First-principles data

Calculations on Hf₃SSeTe₄ (space group P3m1) with r2SCAN+D3(BJ) yield a unit cell dimension a of 3.869 Å, a c-axis lattice parameter of 19.66 Å, a density of 7.538 g/cm³, a nearest-neighbor distance averaged over all atoms of 2.755 Å, a minimum first-shell distance around Hf of 2.557 Å and a first-shell Hf bond distance (max.) of 2.880 Å.
With hybrid DFT (HSE06), we obtain for W₂CoNiSi₂ (space group R3̄m) a calculated electronic band gap of 0.00 eV.
Calculations on HNiS2 (space group Pmn21) with r2SCAN+rVV10 (remark: doubtful: it includes the strain energy of another functional's geometry) yield an E_f of -0.37 eV atom⁻¹.
With PET-OMat-S (machine-learned potential), we obtain for Co3Mn2Al2Ni (space group P-4m2) (remark: without LO-TO splitting) an ω_max(Γ) of 362 cm-1.
With DFT (r2SCAN), we obtain for Heusler MnPd₂Sn an atomic volume of 16.4 Å3/atom. Experiment gives it a volume of 16.25 Å³/atom (diffraction).
Calculations on Ba₂IrPtIn₄ (space group Amm2) with DFT (r2SCAN) yield a unit cell dimension a of 8.105 Å, a length of lattice vector b of 4.515 Å, a density of 8.730 g/cm³ and a nearest-neighbor distance averaged over all atoms of 2.894 Å.
Calculations on Hf₃S₄SeTe (space group P3m1) with HSE06+D3(BJ) (remark: doubtful: it includes the strain energy of another functional's geometry) yield an E_f of -1.64 eV atom⁻¹.
With DFT (r2SCAN), we obtain for Ta₄Ni₃ (space group P6/mmm) an atomic volume of 14.6 Å3/atom.